Calculated properties

According to DFT-PBEsol, Pd3Sn (Pmmn) (remark: without LO-TO splitting) has a maximum zone-center phonon frequency (no LO-TO splitting) of 211 cm^-1. At the DFT-r2SCAN level, the lithium lanthanum bismuth telluride Li2LaBiTe4 (P2/m, monoclinic) (constrained to the Li2YBiTe4 lattice) (remark: without LO-TO splitting) shows a maximum zone-center phonon frequency (no LO-TO splitting) of 216 cm^-1. According to DFT-PBEsol, Fe6Al3VSi2 (Cmmm) (+1.6% uniaxial strain along [001]) (remark: without LO-TO splitting) has a maximum zone-center phonon frequency (no LO-TO splitting) of 394 cm^-1. According to DFT-r2SCAN, ZrTiNi (P4/nmm) (remark: without LO-TO splitting) has a maximum zone-center phonon frequency (no LO-TO splitting) of 297 cm^-1. In the lab, SrWO4 (I41/a) shows a highest zone-centre phonon of 921 cm⁻¹ (room-temperature Raman scattering). According to PET-OMAD-S (machine-learned potential), scheelite strontium tungstate (remark: without LO-TO splitting) has a maximum zone-center phonon frequency (no LO-TO splitting) of 906 cm^-1. At the DFT-PBEsol level, CdIn2O6Si (R3, rhombohedral) (remark: without LO-TO splitting) shows a maximum zone-center phonon frequency (no LO-TO splitting) of 679 cm^-1. According to N12, the copper aluminum iodide CuAlI4 (I-4, tetragonal) (remark: without LO-TO splitting) has a maximum zone-center phonon frequency (no LO-TO splitting) of 328 cm^-1. According to DFT-PBEsol, the cesium rubidium iodide CsRbI2 (P4/mmm, tetragonal) (remark: without LO-TO splitting) has a maximum zone-center phonon frequency (no LO-TO splitting) of 78 cm^-1. At the PET-MAD-S 1.6+D3(BJ) (machine-learned potential) level, Fr2CuAgTiS4 (C222) (remark: without LO-TO splitting) shows a maximum zone-center phonon frequency (no LO-TO splitting) of 397 cm^-1. According to PET-MAD-S 1.6+D3(BJ) (machine-learned potential), Li5PS (P4/mmm) (remark: without LO-TO splitting) has a maximum zone-center phonon frequency (no LO-TO splitting) of 506 cm^-1. According to DFT-r2SCAN, BrCl4IK2Th (Cm, monoclinic) (remark: without LO-TO splitting) has a maximum zone-center phonon frequency (no LO-TO splitting) of 292 cm^-1. At the Stillinger-Weber (force field) level, CdS3TeZn3 (Cm, monoclinic) (uniaxially strained by +3% along [100]) (remark: without LO-TO splitting) shows a maximum zone-center phonon frequency (no LO-TO splitting) of 431 cm^-1. At the MACE-MPA-0 (machine-learned potential) level, the strontium palladium germanide Sr2Pd3Ge (R-3m, rhombohedral) (remark: without LO-TO splitting) shows a maximum zone-center phonon frequency (no LO-TO splitting) of 175 cm^-1. At the BEEF-vdW level, TaRhCoZn intermetallic (I-4m2, tetragonal) (20 GPa) (remark: without LO-TO splitting) shows a maximum zone-center phonon frequency (no LO-TO splitting) of 255 cm^-1. At the DFT-PBEsol level, the magnesium zinc sulfide Mg4ZnS5 (I4/m, tetragonal) (remark: without LO-TO splitting) shows a maximum zone-center phonon frequency (no LO-TO splitting) of 296 cm^-1. According to optB88-vdW, 1T-tin diselenide (P-3m1, trigonal) (shear strain of +3.38% between the [11-20] and [0001] directions) (remark: without LO-TO splitting) has a maximum zone-center phonon frequency (no LO-TO splitting) of 226 cm^-1.